Computed values

[MS0] strontium aluminum oxide (Sr3Al2O6) (I4/mmm), +1.2% biaxial strain in the (100) plane: mean electron effective mass = 0.59 electron masses
[mBEEF] SiGe2C (P3m1): density of states within about 0.2 eV of the Fermi level = 0.213 states/eV per atom
[DFT-LDA] Nb2Pd3Ag (P4mm) (remark: doubtful: it includes the strain energy of another functional's geometry): formation energy = -0.22 eV per atom
[HSE06+D3] magnesium scandium sulfide (MgSc2S4) (R-3m), on the lattice of MgAl2S4: theoretical smallest direct gap = 2.788 eV [measured: unstrained MgSc2S4 (Fd-3m): band gap 3.0 eV (powder, 300 K, optical)]